formula, symmetry, case, measured, theory, cell volume per atom [A^3/atom]
SrCaSi, P42/mmc, -, SrCaSi (Pnma): volume 30.63 Å³/atom (diffraction), SevenNet-0 (machine-learned potential), 33.5
MgSe, "R3m, No. 160", -, -, r2SCAN-L, 25.9
Al₂Au₃Sc, "P4/mmm, No. 123", -, -, vdW-DF-C09, 16.9
SnPdSeS₂, "C2/m, No. 12", -, -, rVV10, 25.1
As3AlN4, R3m, -, -, optPBE-vdW, 16.0
InMg₃, "P6₃/mmc, No. 194", -, -, r2SCAN+SOC, 22.2
InLiLaNaCl₆, "R3, No. 146", -, -, r2SCAN, 28.2
Zn₂Be₃O₅, "R3m, No. 160", -, -, MACE-MPA-0+D3(BJ) (machine-learned potential), 8.8
Ge3Sb2Se2Te4, R3m, -, -, rVV10, 29.7
CuBaP, "P6̄m2, No. 187", -, -, PBEsol, 22.3
Ba2CuAu, P63/mmc, +1.5% uniaxial strain along [1-100], -, PBEsol, 36.2
ordered Hg₀.₇₅Zn₀.₂₅Se, "Amm2, No. 38", pressurized to 2 GPa, -, LDA, 25.6
Cs2AuCl, Cmcm, +2.4% biaxial strain in the (001) plane, -, PBEsol, 41.3
In₂Cu₂SO₃, "Cm, No. 8", -, -, optPBE-vdW, 15.5
Li3ReO4, I-42m, -, -, HSEsol+SOC, 10.5
YIrAl, P-62m, -, -, TM, 18.8